Computed values

Calculations on ordered Sr₀.₂₅Ca₀.₇₅O (Pm-3m) with r2SCAN yield an a-axis lattice constant of 4.901 Å, a ρ_calc of 3.834 g/cm³, a mean nearest-neighbour (NN) spacing of 2.451 Å, a smallest first-neighbour distance of strontium of 2.451 Å and a longest Sr–neighbour distance in the first coordination sphere of 2.451 Å.

With r2SCAN, we obtain for NbIrCo (P63/mmc) (+2.4% uniaxial strain along [11-20]) an a-axis lattice constant of 4.228 Å, a unit-cell edge length c of 5.323 Å, a ρ_calc of 13.64 g/cm³, a mean nearest-neighbour (NN) spacing of 2.509 Å, a smallest first-neighbour distance of cobalt of 2.433 Å and a longest Co–neighbour distance in the first coordination sphere of 2.825 Å.

With r2SCAN, we obtain for CsRbCa₂Sb₂ (P4mm) an a-axis lattice constant of 5.423 Å, a unit-cell edge length c of 8.667 Å, a ρ_calc of 3.531 g/cm³, a mean nearest-neighbour (NN) spacing of 3.401 Å and an avg. distance from Rb to its 14 NNs of 4.266 Å.

With HSE06, we obtain for NaLiCa2AsP (Pm) an a-axis lattice constant of 6.716 Å, a cell parameter along the b axis of 4.769 Å, a unit-cell edge length c of 9.444 Å, a ρ_calc of 2.371 g/cm³, a mean nearest-neighbour (NN) spacing of 2.820 Å and a conventional-cell β of 90.04 deg.

Calculations on Cd₂Sn₂As₂BiSb (C2) (at 0.5 GPa) with r2SCAN yield an a-axis lattice constant of 14.16 Å, a cell parameter along the b axis of 6.275 Å, a unit-cell edge length c of 6.436 Å, a ρ_calc of 6.146 g/cm³, a mean nearest-neighbour (NN) spacing of 2.701 Å and a smallest first-neighbour distance of tin of 2.660 Å.

With r2SCAN, we obtain for Fe2Co3Ge (P-3m1) (-3% uniaxial strain along [0001]) an a-axis lattice constant of 4.054 Å, a unit-cell edge length c of 4.803 Å, a ρ_calc of 8.773 g/cm³, a mean nearest-neighbour (NN) spacing of 2.391 Å, a smallest first-neighbour distance of iron of 2.385 Å and a longest Fe–neighbour distance in the first coordination sphere of 2.850 Å.

Calculations on Cu6TaVTe8 (P-4m2) with r2SCAN yield an a-axis lattice constant of 8.391 Å, a unit-cell edge length c of 5.932 Å, a ρ_calc of 6.497 g/cm³ and a mean nearest-neighbour (NN) spacing of 2.578 Å.

Calculations on Co₇Al (Fm-3m) with r2SCAN yield an a-axis lattice constant of 7.086 Å, a ρ_calc of 8.206 g/cm³, a mean nearest-neighbour (NN) spacing of 2.505 Å, a smallest first-neighbour distance of aluminum of 2.505 Å and a longest Al–neighbour distance in the first coordination sphere of 2.505 Å.

Calculations on VRh (Cmmm) with r2SCAN yield an a-axis lattice constant of 5.730 Å, a cell parameter along the b axis of 6.692 Å, a unit-cell edge length c of 2.792 Å, a ρ_calc of 9.546 g/cm³ and a mean nearest-neighbour (NN) spacing of 2.480 Å.

Calculations on CaBiO₃ (R3) (at 5 GPa) with r2SCAN yield an a-axis lattice constant of 5.826 Å, a unit-cell edge length c of 14.41 Å, a ρ_calc of 6.989 g/cm³, a mean nearest-neighbour (NN) spacing of 2.156 Å, a smallest first-neighbour distance of oxygen of 2.060 Å and a longest O–neighbour distance in the first coordination sphere of 2.313 Å.

Measurements on unstrained Cu2ZnSnSe4 (stannite, I-42m) find a density of 5.675 g/cm³ (300 K, X-ray). Measurements on unstrained Cu2ZnSnSe4 (I-42m) find a = 5.696, c = 11.385 Å. Calculations on Cu₂ZnSnSe₄ (I-42m) (-1.6% uniaxial strain parallel to [110]) with PBEsol yield an a-axis lattice constant of 5.617 Å, a unit-cell edge length c of 11.42 Å, a ρ_calc of 5.780 g/cm³, a mean nearest-neighbour (NN) spacing of 2.412 Å, a smallest first-neighbour distance of tin of 2.585 Å and a longest Sn–neighbour distance in the first coordination sphere of 2.592 Å.

In experiments on CV2 (P-3m1), a = 2.906, c = 4.597 Å (Mo2C type, pseudohexagonal) and the density is 5.75 g/cm³ (Mo2C type, x-ray). With r2SCAN, we obtain for CV₂ (P-3m1) an a-axis lattice constant of 2.877 Å, a unit-cell edge length c of 4.502 Å, a ρ_calc of 5.861 g/cm³, a mean nearest-neighbour (NN) spacing of 2.017 Å, a smallest first-neighbour distance of carbon of 2.017 Å and a longest C–neighbour distance in the first coordination sphere of 2.017 Å.

Experimentally, Zr2Al (I4/mcm) has a = 6.854, c = 5.501 Å (powder, X-ray diffraction). Experimentally, Zr2Al (phase not stated) has a density of 5.654 g/cm³ (X-ray density). With r2SCAN, we obtain for Zr2Al (I4/mcm) an a-axis lattice constant of 6.831 Å, a unit-cell edge length c of 5.408 Å, a ρ_calc of 5.513 g/cm³, a mean nearest-neighbour (NN) spacing of 2.852 Å, a smallest first-neighbour distance of aluminum of 2.704 Å and a longest Al–neighbour distance in the first coordination sphere of 2.927 Å.

With r2SCAN, we obtain for CoNi₅ (P4/mmm) an a-axis lattice constant of 2.453 Å, a unit-cell edge length c of 10.52 Å, a ρ_calc of 9.244 g/cm³ and a mean nearest-neighbour (NN) spacing of 2.453 Å.

Calculations on Cu2CdSiSSe3 (Cm) (-1.6% uniaxial strain along [100]) with HSE06 yield an a-axis lattice constant of 7.883 Å, a cell parameter along the b axis of 8.055 Å, a unit-cell edge length c of 6.714 Å, a ρ_calc of 5.125 g/cm³, a mean nearest-neighbour (NN) spacing of 2.293 Å and a smallest first-neighbour distance of cadmium of 2.569 Å.

Calculations on ZrGe₂ (P2₁/m) with r2SCAN yield an a-axis lattice constant of 3.817 Å, a cell parameter along the b axis of 3.769 Å, a unit-cell edge length c of 7.847 Å, a ρ_calc of 7.173 g/cm³, a mean nearest-neighbour (NN) spacing of 2.678 Å and an avg. distance from Ge to its 8 NNs of 2.804 Å.

With r2SCAN, we obtain for Mn₂Ge (P6₃/mmc) (+1% (0001) biaxial strain) an a-axis lattice constant of 4.288 Å, a unit-cell edge length c of 5.275 Å, a ρ_calc of 7.215 g/cm³, a mean nearest-neighbour (NN) spacing of 2.530 Å, a smallest first-neighbour distance of germanium of 2.476 Å and a longest Ge–neighbour distance in the first coordination sphere of 2.805 Å.

With r2SCAN, we obtain for InAl4PAs4 (R3m) an a-axis lattice constant of 4.043 Å, a unit-cell edge length c of 49.65 Å, a ρ_calc of 3.922 g/cm³, a mean nearest-neighbour (NN) spacing of 2.448 Å, a smallest first-neighbour distance of phosphorus of 2.377 Å and a longest P–neighbour distance in the first coordination sphere of 2.443 Å.

Calculations on SrCaSi (F-43m) with r2SCAN yield an a-axis lattice constant of 7.408 Å, a ρ_calc of 2.545 g/cm³ and a mean nearest-neighbour (NN) spacing of 3.208 Å.

Calculations on IrPdO4 (Cmmm) with r2SCAN yield an a-axis lattice constant of 6.359 Å, a cell parameter along the b axis of 6.376 Å, a unit-cell edge length c of 3.185 Å, a ρ_calc of 9.327 g/cm³, a mean nearest-neighbour (NN) spacing of 1.949 Å and a smallest first-neighbour distance of palladium of 1.988 Å.

Calculations on ordered Si₀.₅Sn₀.₅ (Pmma) (at 8 GPa) with r2SCAN yield an a-axis lattice constant of 4.022 Å, a cell parameter along the b axis of 4.124 Å, a unit-cell edge length c of 5.873 Å, a ρ_calc of 5.005 g/cm³, a mean nearest-neighbour (NN) spacing of 2.432 Å and a smallest first-neighbour distance of silicon of 2.349 Å.

In experiments on unstrained SiO2 (low quartz (α quartz), P3121), a = 4.913, c = 5.405 Å. In experiments on unstrained SiO2 (α-quartz (low quartz), P3121), the density is 2.65 g/cm³. With r2SCAN, we obtain for α-quartz SiO₂ (P3₂21) (+1.5% uniaxial strain parallel to [0001]) an a-axis lattice constant of 4.913 Å, a unit-cell edge length c of 5.498 Å, a ρ_calc of 2.604 g/cm³, a mean nearest-neighbour (NN) spacing of 1.613 Å, a smallest first-neighbour distance of silicon of 1.613 Å and a longest Si–neighbour distance in the first coordination sphere of 1.617 Å.

With r2SCAN, we obtain for In3Ga3As4Sb2 (P3m1) an a-axis lattice constant of 4.273 Å, a unit-cell edge length c of 21.03 Å, a ρ_calc of 5.476 g/cm³ and a mean nearest-neighbour (NN) spacing of 2.572 Å.

Calculations on Pb₄S₂SeTe (C2/m) with r2SCAN yield an a-axis lattice constant of 14.45 Å, a cell parameter along the b axis of 4.360 Å, a unit-cell edge length c of 7.542 Å, a ρ_calc of 7.801 g/cm³, a mean nearest-neighbour (NN) spacing of 3.042 Å and a conventional-cell β of 99.93 deg.